DFT results

Y2ScAlN4 (C2/m) was studied in DFT-r2SCAN, where its a equals 10.76 Å, its b equals 3.254 Å, its lattice parameter c equals 5.695 Å, its volumetric mass density equals 5.165 g/cm^3, its mean distance to the closest neighbouring atom equals 2.253 Å and its angle β between the conventional lattice vectors a and c equals 99.37 degrees.
Within DFT-PBEsol, Cr5Ge3C (P6_3/mcm, hexagonal) (-1.2% uniaxial strain along [0001]) is found to have an a of 7.026 Å, a lattice parameter c of 4.848 Å, a volumetric mass density of 7.849 g/cm^3, a mean distance to the closest neighbouring atom of 2.239 Å, a d_min(C–first shell) of 1.982 Å and a d_max from C to its first coordination shell of 1.982 Å.
Within r²SCAN+rVV10, ordered Sn0.5Ge0.5S0.5Se0.5 (P2_1/m, monoclinic) is found to have an a of 4.444 Å, a b of 3.898 Å, a lattice parameter c of 11.21 Å, a volumetric mass density of 5.170 g/cm^3, a mean distance to the closest neighbouring atom of 2.522 Å and an angle β between the conventional lattice vectors a and c of 90.67 degrees.
Within DFT-r2SCAN, Ga3Al2N4P (R3m, rhombohedral) (-1.2% uniaxial strain along [0001]) is found to have an a of 3.269 Å, a lattice parameter c of 40.26 Å, a volumetric mass density of 4.680 g/cm^3, a mean distance to the closest neighbouring atom of 1.948 Å, a d_min(Ga–first shell) of 1.931 Å and a d_max from Ga to its first coordination shell of 1.987 Å.
Within DFT-r2SCAN, Cr5Ga2C3 (R-3m) (at 12 GPa) is found to have an a of 2.818 Å, a lattice parameter c of 43.56 Å, a volumetric mass density of 7.243 g/cm^3, a mean distance to the closest neighbouring atom of 2.062 Å, a d_min(C–first shell) of 1.913 Å and a d_max from C to its first coordination shell of 2.024 Å.
Within DFT-HSE06, ordered Cs0.5Rb1.5PBr5 (Pmm2, orthorhombic) (at 1.5 GPa) is found to have an a of 7.627 Å, a b of 7.667 Å, a lattice parameter c of 9.248 Å, a volumetric mass density of 3.839 g/cm^3, a mean distance to the closest neighbouring atom of 2.728 Å and a d_min(Rb–first shell) of 3.512 Å.
Within DFT-r2SCAN, Ti3Fe4Ga (P4/mmm, tetragonal) is found to have an a of 2.930 Å, a lattice parameter c of 11.55 Å, a volumetric mass density of 7.311 g/cm^3, a mean distance to the closest neighbouring atom of 2.511 Å, a d_min(Ga–first shell) of 2.510 Å and a d_max from Ga to its first coordination shell of 2.930 Å.
TiNi2Ga (P4/mmm, tetragonal) was studied in DFT-r2SCAN, where its a equals 3.022 Å, its lattice parameter c equals 5.576 Å, its volumetric mass density equals 7.663 g/cm^3, its mean distance to the closest neighbouring atom equals 2.544 Å, its d_min(Ni–first shell) equals 2.537 Å and its d_max from Ni to its first coordination shell equals 3.022 Å.
Within DFT-PBEsol, MnOsSi2 (P2_1, monoclinic) (at 3 GPa) is found to have an a of 4.583 Å, a b of 4.616 Å, a lattice parameter c of 4.583 Å, a volumetric mass density of 10.32 g/cm^3, a mean distance to the closest neighbouring atom of 2.315 Å and a d_min(Os–first shell) of 2.365 Å.
distorted 1T-NbTe2 (+3% biaxial strain in the (010) plane) was studied in DFT-r2SCAN, where its a equals 15.51 Å, its b equals 3.650 Å, its lattice parameter c equals 9.894 Å, its volumetric mass density equals 6.666 g/cm^3, its mean distance to the closest neighbouring atom equals 2.758 Å and its d_min(Te–first shell) equals 2.689 Å. In experiments on NbTe2 (distorted 1T (1T') monoclinic, C2/m), a = 19.39, b = 3.642, c = 9.375 Å (300 K, X-ray diffraction, on the paper's own axes). In experiments on unstrained NbTe2 (C2/m), the density is 7.6 g/cm³.
Within DFT-PBEsol, Ruddlesden-Popper Sr2TiO4 (I4/mmm, tetragonal) is found to have an a of 3.876 Å, a lattice parameter c of 12.52 Å, a volumetric mass density of 5.069 g/cm^3, a mean distance to the closest neighbouring atom of 2.100 Å, a d_min(Ti–first shell) of 1.938 Å and a d_max from Ti to its first coordination shell of 1.984 Å. Experimentally, it has a = 3.879, c = 12.593 Å (tetragonal layered perovskite, powder, from SrCO3 + TiO2, annealed 1100 C, X-ray diffraction) and a density of 4.7 g/cm³.
Ba2BiTaO6 (Pmm2, orthorhombic) was studied in DFT-PBEsol, where its a equals 4.061 Å, its b equals 7.980 Å, its lattice parameter c equals 5.380 Å, its volumetric mass density equals 7.244 g/cm^3, its mean distance to the closest neighbouring atom equals 2.127 Å and its min. NN distance for Bi equals 2.197 Å.
Within DFT-r2SCAN, hcp Cu (P63/mmc) (+3% biaxial strain in the (0001) plane) is found to have an a of 2.610 Å, a lattice parameter c of 4.047 Å, a volumetric mass density of 8.843 g/cm^3, a mean distance to the closest neighbouring atom of 2.523 Å, a d_min(Cu–first shell) of 2.523 Å and a d_max from Cu to its first coordination shell of 2.610 Å. Measurements on unstrained Cu (Fm-3m) find a density of 8960 kg/m³ (at STP).
Ag2CrSe2F (Pmmn) (no spin) was studied in DFT-r2SCAN, where its a equals 3.305 Å, its b equals 4.686 Å, its lattice parameter c equals 13.46 Å, its volumetric mass density equals 7.083 g/cm^3 and its mean distance to the closest neighbouring atom equals 2.434 Å.
Within r²SCAN+rVV10, Nb2SSeTe2 (P3m1) (-0.5% biaxial strain in the (0001) plane) is found to have an a of 3.530 Å, a lattice parameter c of 26.81 Å, a volumetric mass density of 6.337 g/cm^3, a mean distance to the closest neighbouring atom of 2.622 Å, a d_min(Se–first shell) of 2.584 Å and a d_max from Se to its first coordination shell of 2.585 Å.
Within DFT-PBEsol, NaMgSb (P4/nmm, tetragonal) is found to have an a of 4.610 Å, a lattice parameter c of 7.623 Å, a volumetric mass density of 3.465 g/cm^3, a mean distance to the closest neighbouring atom of 2.980 Å, a d_min(Na–first shell) of 3.164 Å and a d_max from Na to its first coordination shell of 3.923 Å. As measured, it has a = 4.653 Å.
Within r²SCAN+D3(BJ), SnH2F2 (C2/c, monoclinic) (at 4 GPa) is found to have an a of 7.831 Å, a b of 3.941 Å, a lattice parameter c of 6.822 Å, a volumetric mass density of 5.231 g/cm^3, a mean distance to the closest neighbouring atom of 1.913 Å and a d_min(F–first shell) of 2.298 Å.
AuCu4Mg3Zn (Fmm2, orthorhombic) was studied in DFT-r2SCAN, where its a equals 3.752 Å, its b equals 12.03 Å, its lattice parameter c equals 11.72 Å, its volumetric mass density equals 7.400 g/cm^3 and its mean distance to the closest neighbouring atom equals 2.613 Å.
Within DFT-HSE06, NiSeO3 (Pnma, orthorhombic) (remark: not the ground state) is found to have an a of 5.902 Å, a b of 7.543 Å, a lattice parameter c of 4.950 Å, a volumetric mass density of 5.596 g/cm^3, a mean distance to the closest neighbouring atom of 1.787 Å and a d_min(O–first shell) of 1.712 Å.
Nb2Cr3Mo (R-3m, rhombohedral) was studied in DFT-r2SCAN, where its a equals 4.960 Å, its lattice parameter c equals 12.35 Å, its volumetric mass density equals 8.284 g/cm^3 and its mean distance to the closest neighbouring atom equals 2.627 Å.
Within DFT-HSE06, ordered Rb0.5Li0.5HBrCl (C2, monoclinic) (-2.4% uniaxial strain along [010]) is found to have an a of 10.59 Å, a b of 8.093 Å, a lattice parameter c of 5.952 Å, a volumetric mass density of 2.533 g/cm^3, a mean distance to the closest neighbouring atom of 1.933 Å and a d_min(Li–first shell) of 2.483 Å.
ScSb3Se4Te2 (Cm, monoclinic) (-2% uniaxial strain along [010]) was studied in HSE06+D3, where its a equals 20.24 Å, its b equals 3.934 Å, its lattice parameter c equals 7.306 Å, its volumetric mass density equals 5.632 g/cm^3, its mean distance to the closest neighbouring atom equals 2.711 Å and its d_min(Se–first shell) equals 2.641 Å.
Within DFT-PBEsol, CoPt3 (C2/m, monoclinic) (spins parallel) is found to have an a of 8.997 Å, a b of 2.710 Å, a lattice parameter c of 4.700 Å, a volumetric mass density of 18.98 g/cm^3 and a mean distance to the closest neighbouring atom of 2.665 Å.
PdNb2S6 (C2/m) (at 1 GPa) was studied in r²SCAN+D3(BJ), where its a equals 11.60 Å, its b equals 3.265 Å, its lattice parameter c equals 9.852 Å, its volumetric mass density equals 4.755 g/cm^3, its mean distance to the closest neighbouring atom equals 2.395 Å and its d_min(S–first shell) equals 2.323 Å.
Within r²SCAN+rVV10, MoW2Se3Te3 (P3m1, trigonal) (at 1 GPa) is found to have an a of 3.413 Å, a lattice parameter c of 20.28 Å, a volumetric mass density of 8.791 g/cm^3, a mean distance to the closest neighbouring atom of 2.627 Å, a d_min(Te–first shell) of 2.719 Å and a d_max from Te to its first coordination shell of 2.745 Å.
ordered Hf0.75Ti0.25TaSi (Amm2, orthorhombic) (-1% biaxial strain in the (001) plane) was studied in DFT-r2SCAN, where its a equals 5.067 Å, its b equals 8.765 Å, its lattice parameter c equals 8.932 Å, its volumetric mass density equals 11.88 g/cm^3, its mean distance to the closest neighbouring atom equals 2.604 Å and its d_min(Ta–first shell) equals 2.623 Å.
C2Br3N (P2_1/c, monoclinic) (at 1.5 GPa) was studied in r²SCAN+D3(BJ), where its a equals 5.058 Å, its b equals 12.90 Å, its lattice parameter c equals 8.433 Å, its volumetric mass density equals 3.352 g/cm^3 and its mean distance to the closest neighbouring atom equals 1.596 Å.
Within DFT-r2SCAN, BaCuBiS3 (P2_1/m, monoclinic) (-0.75% uniaxial strain along [010]) is found to have an a of 8.745 Å, a b of 4.026 Å, a lattice parameter c of 8.883 Å, a volumetric mass density of 5.551 g/cm^3, a mean distance to the closest neighbouring atom of 2.647 Å and a d_min(S–first shell) of 2.368 Å.
Within DFT-r2SCAN, orthorhombic MoB (+1% biaxial strain in the (100) plane) is found to have an a of 3.124 Å, a b of 8.580 Å, a lattice parameter c of 3.114 Å, a volumetric mass density of 8.495 g/cm^3, a mean distance to the closest neighbouring atom of 2.092 Å and a d_min(B–first shell) of 1.862 Å. When MoB (Cmcm) is measured, a = 3.142, b = 8.496, c = 3.072 Å (on the paper's own axes). When unstrained MoB (β, Cmcm) is measured, the density is 8.4 g/cm³.
Within DFT-PBE, BaMnSi (P213) is found to have an a of 6.783 Å.
Fe5CoNi4 (Cmmm, orthorhombic) was studied in DFT-PBEsol, where its a equals 3.521 Å, its b equals 17.58 Å, its lattice parameter c equals 3.486 Å, its volumetric mass density equals 8.818 g/cm^3 and its mean distance to the closest neighbouring atom equals 2.468 Å.
Rb2CuPo2 (Ibam, orthorhombic) (+1% biaxial strain in the (001) plane) was studied in DFT-r2SCAN, where its a equals 7.693 Å, its b equals 15.05 Å, its lattice parameter c equals 7.073 Å, its volumetric mass density equals 5.292 g/cm^3, its mean distance to the closest neighbouring atom equals 3.095 Å and its d_min(Po–first shell) equals 2.715 Å.